Calculated properties

Calculations on rhombohedral cesium lead trifluoride (R3m) with r2SCAN+rVV10 yield a crystal density of 5.11 g/cc, an E_compound − E_competing phases of 227 meV atom⁻¹ and a cohesive energy of 3.83 eV atom⁻¹. As measured, CsPbF3 (Pm-3m) has a density of 6 g/cm³.

Calculations on rhombohedral rubidium beryllium fluoroborate (R32) with r²SCAN yield a crystal density of 2.96 g/cc, an E_compound − E_competing phases of -31 meV atom⁻¹ and a cohesive energy of 5.80 eV atom⁻¹.

With vdW-DF3-opt2, we obtain for trigonal TiTeS (P3m1) an atomic volume of 22.7 Å³ per atom.

With r²SCAN, we obtain for hexagonal LiPdH3 (P6/mmm) an atomic volume of 9.3 Å³ per atom.

Calculations on ThSe2 (Amm2) with r²SCAN yield an electronic contribution to the dielectric constant of 10.02, a wavenumber of the softest optical phonon of 31 cm^-1, a maximum phonon frequency ω_max at Γ (with NAC) of 225 cm^-1, a total bandwidth of hyperbolic dispersion of 120 cm^-1 and a lowest polar transverse optical phonon frequency ωTO of 39 cm^-1.

With r²SCAN, we obtain for orthorhombic KLaSn2O6 (Pmn21) an atomic volume of 13.3 Å³ per atom.

Calculations on MgNiSi (Pnma) with r²SCAN yield a bandwidth of hyperbolic dispersion of 0.00 eV, a CIELAB chroma of 11, a lightness in CIE L*a*b* colour space of 77, a red–green coordinate a* of 3, a CIE 1976 colour parameter b* of 10 and a lowest plasma energy Ep over electric-field directions of 3.59 eV.

With r2SCAN+rVV10, we obtain for monoclinic SrCa2I6 (C2/m) a formation energy per atom of -1.84 eV atom⁻¹.

With HSE, we obtain for monoclinic RbK2(TeO3)F (Cm) a calculated band gap Eg of 5.18 eV.

Calculations on stannite Cu2HgGeS4 (I-42m) with HSE yield a calculated smallest direct band-gap energy Eg,dir of 1.18 eV, a crystal density of 5.44 g/cc and an E_compound − E_competing phases of -22 meV atom⁻¹. Experiment gives it a density of 5.5339 g/cm³ (tetragonal, low-temperature modification, X-ray density). Experiment gives Cu2HgGeS4 (high-temperature orthorhombic, Pmn21) a band gap of 1.6 eV.

Calculations on orthorhombic tribasic sodium phosphate (Cmcm) with r2SCAN+rVV10 yield a static relative permittivity of 4.4.

Calculations on tetragonal zirconium silicon telluride (P4/nmm) with rev-vdW-DF2 yield an atomic volume of 21.7 Å³ per atom. When it is measured, the volume is 21.58 Å³/atom (diffraction).